P4N4Br8 (P42/n): theory against experiment

Volume: calculated: r²SCAN+rVV10 24.09 Å³/atom | lab: 24.20 Å³/atom (diffraction)
Density: calculated: r²SCAN+rVV10 3.53 g/cm³ | lab: 3.439 g/cm³ (single crystal, X-ray)